Computed values

When beta-Mg<sub>2</sub>Si is calculated with PET-OMat-S (machine-learned potential), the shear modulus (Hill average) is 45.83 GPa, the Young's modulus (Hill average) is 110.0 GPa, the elastic constant C11 is 126.9 GPa, the elastic constant C12 is 28.28 GPa, the elastic constant C44 is 43.64 GPa and the Poisson's ratio (Hill average) is 0.200. In the lab, it shows a shear modulus of 47.6 GPa (Voigt average from measured stiffnesses), a Young's modulus of 120 GPa (antifluorite), a C11 of 121 GPa (300 K), a C12 of 22 GPa (single crystal, 298 K, adiabatic), a C44 of 46 GPa and a Poisson's ratio of 0.18.
We ran LDA on Hf<sub>3</sub>Zr<sub>3</sub>C<sub>2</sub>N<sub>2</sub> in P1 and found that its lattice constant a is 3.233 Å, its lattice constant b is 5.617 Å and its lattice constant c is 7.991 Å.
We ran r2SCAN on the point defect V<sub>Sb</sub><sup>×</sup> in CoSb<sub>3</sub> in Im-3 (calculated in a cell of 32 atoms) and found that its mean outward shift of the defect site's first shell of neighbours is 0.059 Å and its largest shift of a host atom is 0.379 Å.
When SnSiO<sub>4</sub>(100) surface in Pmn2<sub>1</sub> (5.9 Å slab) is calculated with PBEsol, the ionization energy is 7.54 eV.